[optB88-vdW] Pd₅Ti₃ (space group P4/mmm), -1.2% strain applied along the [100] axis: DOS within ~0.2 eV of EF = 0.714 states/eV per atom
[HSE06 hybrid DFT] Ga₂Te₅ (space group I4/m), +3.38% [001]/[100] shear strain (remark: doubtful): harmonic average of the effective mass of holes over crystal directions = 0.459 m0
[PBEsol+D3] CdGeSe₄Zn (space group I4̄), -4.5% biaxial strain parallel to (001): calculated Eg^dir = 0.855 eV
[r2SCAN meta-GGA] BiO₄S₈Sc₇ (space group I4mm): atomic volume = 17.9 Å³/atom
[HSE06 hybrid DFT] Ga₅In₂PSb₆ (space group R3m), at 1 GPa: calculated Eg = 0.00 eV
[HSE06 hybrid DFT] LiNbPtZn (space group F4̄3m): isotropic Poisson ratio (VRH) = 0.285, polycrystalline longitudinal sound velocity = 5.133 km/s, isotropic aggregate VS = 2.813 km/s, θD from elastic constants = 383.1 K
[SevenNet-0 (machine-learned potential)] CoIrSi₂Ta₂ (space group P4̄m2): elastic constant C44 = 28.12 GPa, isotropic Poisson ratio (VRH) = 0.427, polycrystalline longitudinal sound velocity = 4.598 km/s, isotropic aggregate VS = 1.644 km/s, θD from elastic constants = 219.4 K
[DFT (PBEsol)] chalcopyrite AgAlS₂: mass per unit volume = 3.995 g/cc, avg. NN distance rNN = 2.324 Å, lattice constant a = 5.627 Å, unit-cell edge length c = 10.45 Å, minimum pair distance r_min around Ag sites = 2.509 Å; vs experiment: density 3.94 g/cm³ (chalcopyrite), a = 5.707, c = 10.28 Å (chalcopyrite, 298 K)
[PBE0] BiCs₂S₄Y (space group P2/m): calculated Eg = 3.32 eV
[DFT-LDA] infinite-layer LaNiO₂, +1.6% strain applied along the [001] axis: DOS within ~0.2 eV of EF = 0.326 states/eV per atom, mean Fermi velocity ⟨vF⟩ = 4.721 10⁵ m/s, spin polarisation in the vicinity of the Fermi level = -9.35 %, maximum atom-resolved spin moment = 0.116 Bohr magnetons
[r2SCAN+rVV10] Se₂W (space group P6̄m2), -3% biaxial strain parallel to (0001): atomic volume = 20.3 Å³/atom; vs experiment: unstrained Se2W (P63/mmc): volume 20.26 Å³/atom (diffraction)
[r2SCAN meta-GGA] Pd8Zn3 (space group C2/m): mean distance between the zinc site and the 12 closest atoms = 2.744 Å
[r2SCAN meta-GGA] MoCr4Ga (space group F-43m): K0 = 240 GPa
[PET-OMat-S (machine-learned potential)] Cd₅PRu₆ (space group Immm): G_Hill = 48.54 GPa, modulus of elasticity (Hill average) = 129.5 GPa, isotropic Poisson ratio (VRH) = 0.334, polycrystalline longitudinal sound velocity = 4.407 km/s, isotropic aggregate VS = 2.202 km/s, θD from elastic constants = 288.4 K
[PET-OMat-S (machine-learned potential)] CdHgSe₆Te₄Zn₈ (space group C2): ΔHf = -0.54 eV/atom
[DFT (PBEsol)] hexagonal Co₂Ge: atomic volume = 11.0 Å³/atom
[HSE06+D3(BJ)] ClHSZr (space group R3m): atomic volume = 16.0 Å³/atom
[BEEF-vdW] FePdS2 (space group P-6m2), at 16 GPa (remark: doubtful): atomic volume = 13.9 Å³/atom
[AM05] AlCaPt₂Si (space group P4/nmm): DOS within ~0.2 eV of EF = 0.565 states/eV per atom
[PET-MAD-S 1.6 (machine-learned potential)] Hg2SiTe4 (space group P1): isotropic aggregate VS = 1.231 km/s, θD from elastic constants = 125.0 K
[r2SCAN meta-GGA] InGaAl4As4P2 (space group Cm), on the lattice of InGaAl4Sb4P2: calculated Eg = 0.69 eV
[PET-OMat-S (machine-learned potential)] Co₅Si₆ (space group Immm): K0 = 186 GPa
[HSE06 hybrid DFT] Ta2W3Mo2 (space group R-3m), -1% biaxial strain in the (0001) plane: DOS within ~0.2 eV of EF = 0.277 states/eV per atom, energy difference ΔE with respect to the unstrained lattice = 4.144 meV atom⁻¹, average in-plane stress (tensile positive) = -4.226 GPa
[PET-MAD-S 1.6 (machine-learned potential)] CsCl-type AlRh: atomic volume = 13.2 Å³/atom
[DFT (PBEsol)] GeN₈Si₂Sn₃ (space group Cm), at 10 GPa: CBM effective mass = 0.32 m0
[HSE06 hybrid DFT] C₄SiTa₂W (space group P3m1), +1.5% biaxial strain parallel to (0001): calculated Eg = 0.00 eV
[DFT (PBEsol)] Ba5Sb2OTe (space group P4/mmm): ΔHf = -1.59 eV/atom
[MN12-SX] cubic AlPt₃, under biaxial strain of +1.6% in the (110) plane, other dimensions fixed: calculated Eg = 0.00 eV
[HSE06 hybrid DFT] AgGdOSe (space group P4/nmm), +1.5% biaxial strain parallel to (001): maximum atom-resolved spin moment = 6.849 Bohr magnetons
[HSE12] MnPd₈ (space group I4/mmm), under biaxial strain of -1.5% in the (110) plane, other dimensions fixed: calculated Eg = 0.00 eV
[r2SCAN meta-GGA] VMo2Si3C6 (space group P3m1): ΔHf = -0.02 eV/atom
[r2SCAN+SOC] CTi₆ (space group P3̄1m): ΔHf = -0.28 eV/atom